Computed values

## In₃Ga₂Al₃P₈ (indium gallium aluminum phosphide) (space group Cm, no. 8), +1.5% isotropic strain within the (001) plane
PET-MAD-S 1.6 (machine-learned potential) results
volume: 23 Å³ per atom

## Bi₂SbTe₃ (space group P3m1, no. 156)
DFT (LDA) results
volume: 32 Å³ per atom

## La-Sc compound La₃Sc (space group Imm2, no. 44), uniaxial [010] strain of +2.4%
BLYP results
volume: 37 Å³ per atom

## 4H-Cu (space group P63/mmc)
GFN1-xTB (tight binding) results
volume: 14 Å³ per atom
experiment: Cu (Fm-3m): volume = 11.50 Å³/atom (diffraction)